{"formula": "Cs2ReCl6 (cesium hexachlororhenate)", "sg": "Fm-3m", "xc": "DFT-LDA", "volume [Å³ per atom]": 26.3, "experimental value": "volume = 29.96 Å³/atom (diffraction)"}
{"formula": "HfSiC2", "sg": "P3m1", "xc": "PET-OMAD-S (machine-learned potential)", "remark": "without LO-TO splitting", "top optical phonon [cm⁻¹]": 847}
{"formula": "ScInGa2O6", "sg": "R3", "case": "+0.75% biaxial strain in the (0001) plane", "xc": "PET-MAD-S 1.6 (machine-learned potential)", "volume [Å³ per atom]": 10.9}
{"formula": "LaRu3Pb2", "sg": "P6/mmm", "case": "at 6 GPa", "xc": "vdW-DF2", "net moment [μB per atom]": 0.00}
{"formula": "Zn2C", "sg": "Fm-3m", "xc": "DFT (PBEsol)", "volume [Å³ per atom]": 11.2}
{"formula": "ordered Sc0.4In0.2Al0.4N", "sg": "R3m", "xc": "DFT (PBEsol)", "volume [Å³ per atom]": 10.3}
{"formula": "KLiTa2O6", "sg": "C2", "xc": "DFT (PBEsol)", "shortest distance from K to its first shell of neighbours [Å]": 2.612, "longest distance from K to its first shell of neighbours [Å]": 3.273}
{"formula": "GeS (germanium monosulfide)", "case": "two-dimensional (2D) nanosheet, at the lattice parameters of GeSe", "xc": "rev-vdW-DF2", "electron affinity [eV]": 3.72}
{"formula": "ordered Sn0.25Si0.75O2", "sg": "Cmmm", "case": "biaxial ε_∥ = -1%, (001) plane", "xc": "DFT (PBE)", "volume [Å³ per atom]": 9.0}
{"formula": "CsNC", "sg": "Amm2", "case": "on the lattice of CsNO", "xc": "DFT (PBEsol)", "computed band gap [eV]": 3.48}
{"formula": "ordered NaBr0.75Cl0.25", "sg": "Pm-3m", "case": "at 1 GPa", "xc": "DFT-LDA", "computed band gap [eV]": 4.16}
{"formula": "GaVO4 (gallium vanadate)", "sg": "Cmmm", "xc": "GW (G0W0 from PBE)", "computed band gap [eV]": 1.57}
{"formula": "BaSrTi2O6", "sg": "Pmm2", "case": "+2.4% uniaxial strain along [001]", "xc": "DFT (r2SCAN)", "mean electron mass [electron masses]": 0.76}
{"formula": "Ba3SrO4", "sg": "Pm-3m", "case": "+4.5% uniaxial strain along [001]", "xc": "rigid-ion Morse (force field)", "energy relative to the unstrained cell [meV/atom]": 14.33, "uniaxial stress, positive in tension [GPa]": 4.687}
{"formula": "Ru2CoNiAl4", "sg": "Cmmm", "xc": "MACE-MPA-0 (machine-learned potential)", "volume [Å³ per atom]": 12.8}
{"formula": "AgCrSeTe", "sg": "R3m", "case": "(0001) biaxial strain, ε_∥ = +3%, ε_⊥ = 0", "xc": "DFT (PBE)", "remark": "doubtful: it includes the strain energy of another functional's geometry", "energy relative to the unstrained cell [meV/atom]": -13.30}